{"compound": "monoclinic HgCd₂BeS₄", "space_group": "Pm", "method": "revPBE", "remark": "doubtful; without LO-TO splitting", "highest zone-center phonon [cm⁻¹]": 570}
{"compound": "tetragonal Zn₂SnPAs", "space_group": "P4mm", "method": "PET-OMat-S (machine-learned potential)", "remark": "without LO-TO splitting", "highest zone-center phonon [cm⁻¹]": 217}
{"compound": "inverse Heusler AlCoMn₂", "system": "+2.4% biaxial strain in the (001) plane, other dimensions held", "method": "MACE-MPA-0 (machine-learned potential)", "lowest optical phonon at the zone centre (negative if imaginary) [cm⁻¹]": 157.4}
{"compound": "cubic ZrO₂", "method": "GW (G0W0 from LDA)", "theoretical band gap [eV]": 5.0, "experiment": "band gap = 5.8 eV (cubic fluorite, indirect)"}
{"compound": "trigonal GaAl₂NAs₂", "space_group": "P3m1", "method": "GGA-PBEsol", "density [g/cm³]": 4.242, "mean distance to the nearest neighbour [Å]": 2.185, "lattice constant a [Å]": 3.748, "lattice constant c [Å]": 9.251, "mean distance from the As site to its 4 nearest neighbours [Å]": 2.395}
{"compound": "orthorhombic Al₆Ir₂Pt", "space_group": "Pmmm", "system": "+1% biaxial strain in the (001) plane", "method": "PET-OMAD-S (machine-learned potential)", "energy relative to the unstrained cell [meV/atom]": 3.559, "mean in-plane stress, positive in tension [GPa]": 3.263}
{"compound": "orthorhombic BiGaPt₂", "space_group": "Pmmn", "system": "-2% biaxial strain in the (001) plane", "method": "GGA-PBEsol", "density of states within about 0.2 eV of the Fermi level [states/eV per atom]": 0.392, "energy relative to the unstrained cell [meV/atom]": 7.799, "mean in-plane stress, positive in tension [GPa]": -3.049}
{"compound": "monoclinic ordered Sn₀.₄Si₀.₆C", "space_group": "Cm", "system": "+2.4% uniaxial strain along [010]", "method": "MACE-MPA-0 (machine-learned potential)", "volume [Å³ per atom]": 13}
{"compound": "AlB2-type CrB₂", "space_group": "P6/mmm", "method": "GGA-PBE", "remark": "not the ground state", "magnetic moment [μB per atom]": 0.2}
{"compound": "ordered GaTe₀.₅Se₀.₅", "system": "2D sheet", "method": "PBEsol+D3(BJ)", "remark": "doubtful", "electron affinity [eV]": 3.7}
{"compound": "cubic TiZrBa₂O₆", "space_group": "Fm3̄m", "system": "at 10 GPa", "method": "r2SCAN0", "theoretical smallest direct gap [eV]": 5.052}
{"compound": "monoclinic CoZrHfP", "space_group": "P2₁/m", "method": "GGA-PBE", "theoretical band gap [eV]": 0.0}
{"compound": "Ca2Mg2OF6", "space_group": "Pmmn", "system": "+1% biaxial strain in the (001) plane", "method": "GGA-PBEsol", "energy relative to the unstrained cell [meV/atom]": 0.830, "mean in-plane stress, positive in tension [GPa]": 1.533}
{"compound": "monoclinic ordered Al₀.₅Ga₁.₅O₃", "space_group": "Cm", "system": "-1% biaxial strain in the (010) plane", "method": "TPSS", "electron effective mass [electron masses]": 0.28}
{"compound": "Pt6ZnSn", "space_group": "P4/mmm", "method": "PET-OMat-S (machine-learned potential)", "lowest optical phonon at the zone centre (negative if imaginary) [cm⁻¹]": 44.53}
{"compound": "M'-TaLuO₄", "space_group": "P2/c", "system": "+1.5% uniaxial strain along [010], other dimensions held", "method": "LAK", "electron effective mass [electron masses]": 2.09}
{"compound": "Mn6CdO8", "space_group": "Fm-3m", "method": "PBE+U", "volume [Å³ per atom]": 15}
{"compound": "trigonal ZnMg₂O₃", "space_group": "P3̄m1", "method": "RPBE+D4", "remark": "without LO-TO splitting", "highest zone-center phonon [cm⁻¹]": 611}
{"compound": "orthorhombic Pt₃PdSi₄", "space_group": "Amm2", "method": "MACE-MPA-0 (machine-learned potential)", "volume [Å³ per atom]": 14}
{"compound": "tetragonal Ga₄Cu₃Ba", "space_group": "P4/mmm", "system": "+1.5% biaxial strain in the (001) plane, other dimensions held", "method": "GGA-PBE", "mean distance to the nearest neighbour [Å]": 2.696, "shortest distance from Ga to its first shell of neighbours [Å]": 2.596, "longest distance from Ga to its first shell of neighbours [Å]": 3.110}
{"compound": "hexagonal Ba₃N", "space_group": "P6₃/mcm", "system": "-0.5% uniaxial strain along [0001]", "method": "PW91", "density of states within about 0.2 eV of the Fermi level [states/eV per atom]": 0.772}
{"compound": "monoclinic Sn₃Pb₃S₅Se", "space_group": "Cm", "system": "-4.5% biaxial strain in the (001) plane", "method": "PET-OMat-S (machine-learned potential)", "volume [Å³ per atom]": 26}
{"compound": "fluorite TiO2", "space_group": "Fm-3m", "method": "revPBE", "remark": "doubtful: it includes the strain energy of another functional's geometry", "energy relative to the anatase structure [meV/atom]": 335.6}
{"compound": "rock-salt PbTe", "space_group": "Fm3̄m", "system": "+2.4% uniaxial strain along [001]", "method": "CHGNet 0.3.0 (machine-learned potential)", "volume [Å³ per atom]": 36, "experiment": "unstrained PbTe (Fm-3m): volume = 33.90 Å³/atom (diffraction)"}
{"compound": "tetragonal Nb₄KO₅F", "space_group": "P4/mmm", "system": "+3.6% shear strain between [100] and [001]", "method": "r²SCAN", "density of states within about 0.4 eV of the Fermi level [states/eV per atom]": 0.203, "energy relative to the unstrained cell [meV/atom]": 3.141, "shear stress [GPa]": 2.127}
{"compound": "orthorhombic AlInAsP", "space_group": "Pmm2", "method": "PET-OMat-S (machine-learned potential)", "volume [Å³ per atom]": 25}
{"compound": "PdSi", "space_group": "I4/mcm", "method": "GGA-PBE", "remark": "doubtful: it includes the strain energy of another functional's geometry", "formation energy [eV per atom]": -0.4, "experiment": "PdSi (Pnma): formation enthalpy = -54 kJ/mol"}
{"compound": "zinc-blende CdSe", "system": "+1% biaxial strain in the (001) plane", "method": "GGA-PBE", "hole mass (harmonic mean over directions) [m_e]": 0.131, "energy relative to the unstrained cell [meV/atom]": 0.614, "mean in-plane stress, positive in tension [GPa]": 0.404, "experiment": "unstrained CdSe (P63mc): hole mass = 0.6 m_e (density-of-states)"}
{"compound": "diamond-cubic Ge", "space_group": "Fd3̄m", "method": "SevenNet-0 (machine-learned potential)", "volume [Å³ per atom]": 24, "experiment": "volume = 22.64 Å³/atom (298 K, diffraction)"}
{"compound": "rhombohedral ordered InP₀.₈As₀.₂", "space_group": "R3m", "method": "PET-MAD-S 1.6 (machine-learned potential)", "elastic constant C44 [GPa]": 24.88}
{"compound": "CdSc2O4", "space_group": "Fd-3m", "method": "MACE-MPA-0 (machine-learned potential)", "remark": "without LO-TO splitting", "highest zone-center phonon [cm⁻¹]": 601}
{"compound": "Bi2SeTe2", "system": "sheet", "method": "GGA-PBEsol", "remark": "doubtful", "electron affinity [eV]": 5.0}